Calculated properties

rVV10 run on orthorhombic C12H4N4S3 (space group Pna21, #33), at 4.5 gigapascals finished: cell volume per atom = 10.3 Å³ per atom; vs experiment: C12H4N4S3 (Pna21) at ambient pressure: volume 12.41 Å³/atom (173 K, diffraction)
rVV10 run on Hf4Te5S3 (space group Cm) finished: cell volume per atom = 28.6 Å³ per atom
PBEsol run on cubic AlFeRuTi (space group F-43m, #216) finished: cell volume per atom = 12.9 Å³ per atom
HSE06 run on orthorhombic Bi4Mg4CaBa (space group Cmme, #67) finished: cell volume per atom = 31.0 Å³ per atom
r2SCAN run on rhombohedral Al3Pd4Hf (space group R-3m, #166), -2% equibiaxial strain in (0001) finished: cell volume per atom = 15.1 Å³ per atom
r2SCAN run on monoclinic Ti2P2O9 (space group P21/c, #14), +1.6% strain applied along the [010] axis finished: cell volume per atom = 15.4 Å³ per atom; vs experiment: unstrained Ti2P2O9 (P-1): volume 14.88 Å³/atom (diffraction)
rev-vdW-DF2 run on monoclinic PbCaCl4 (space group C2/m, #12) finished: cell volume per atom = 29.2 Å³ per atom
r2SCAN+D3(BJ)-ATM run on TiNb2Ru4Al (space group R-3m), -1% biaxial strain in the (0001) plane finished: cell volume per atom = 14.6 Å³ per atom
PBEsol run on tetragonal AlGaZnS4 (space group I-4, #82), -2.4% equibiaxial strain in (001) finished: cell volume per atom = 19.8 Å³ per atom
LDA run on trigonal Ga6P2AsSb3 (space group P3m1, #156) finished: cell volume per atom = 24.1 Å³ per atom
MACE-MPA-0 (machine-learned potential) run on double perovskite IrZnLa2O6 finished: cell volume per atom = 13.0 Å³ per atom
MACE-MPA-0 (machine-learned potential) run on LiCaLuF6 (space group P3), -0.8% uniaxial strain along [1-100] finished: cell volume per atom = 11.5 Å³ per atom